Computed values

Formula	Symmetry	Case	experiment	Functional	Remark	Index of refraction (n)	Refractive index anisotropy (Δn)
zinc-blende ZnSe	F-43m	-	refractive index 2.4 (mean value)	BLYP	of the electrons alone, at long wavelengths	2.78	0.000
YVO4	I4_1/amd, tetragonal	-	refractive index 2.1 (tetragonal, single crystal, average index), size of the birefringence 0.2225 (single crystal, at 633 nm, 298 K)	PBE+U	of the electrons alone, at long wavelengths	2.05	0.209
wolframite-type MgWO4	P2/c, monoclinic	-	refractive index 2.016 (at 1064 nm, middle principal value, prisms)	HSE06+D3	of the electrons alone, at long wavelengths	1.98	0.182
ZnTe	-	on the r2SCAN+rVV10 structure	refractive index 2.71 (at 2060 nm, 298 K)	r2SCAN+rVV10 with independent particles and G0W0's gap, at long wavelengths	-	2.66	0.000
BaHo2ZnO5	Pnma	-	-	PBE	of the electrons alone, at long wavelengths	2.13	0.0235
PbHfO3	Pbam	-	-	r²SCAN	of the electrons alone, at long wavelengths	2.34	0.0424
B1 RbCl	-	-	refractive index 1.494 (powder, at 589 nm, grain immersion in white light)	HSEsol	of the electrons alone, at long wavelengths	1.51	0.000
orthorhombic LiCuVO4	-	-	-	PBEsol	of the electrons alone, at long wavelengths	2.76	0.864
double perovskite Ca2AlTaO6	-	-	-	BLYP	of the electrons alone, at long wavelengths	2.06	0.0169
montebrasite (LiAl(PO4)(OH))	-	-	refractive index 1.6211 (at 589 nm, least principal value)	HSEsol	of the electrons alone, at long wavelengths	1.62	0.0300
celestite (SrSO4)	-	-	refractive index 1.6237 (celestite, at 589 nm, anisotropic crystal), size of the birefringence 0.009 (celestine, at 589 nm, gamma minus alpha)	BLYP	of the electrons alone, at long wavelengths	1.64	0.00945
NaCl-type LiI	-	on the r2SCAN+rVV10 structure	refractive index 1.96 (at 470 nm, Eu-activated)	r2SCAN with spin-orbit coupling, by independent particles and with the shift to HSE06's gap, at 589 nm	-	2.09	0.000
thortveitite-type Mn2P2O7	-	-	refractive index 1.695 (at 589 nm)	PBE+U	of the electrons alone, at long wavelengths	1.76	0.0329
NaCl-type CsF	-	on the r2SCAN+rVV10 structure	refractive index 1.478 (291 K)	r²SCAN	of the electrons alone, at long wavelengths	1.52	0.000
β-LiGaO2	-	on the r2SCAN structure	refractive index 1.7791 (single crystal, at 500 nm, greatest principal value)	r2SCAN with independent particles and r2SCAN's gap, at long wavelengths	-	1.78	0.0132
stibiocolumbite (NbSbO4)	-	-	refractive index 2.4588 (stibiocolumbite, at 589 nm, greatest principal value, natural mineral, may contain Ta)	revPBE+D3	of the electrons alone, at long wavelengths	2.50	0.0798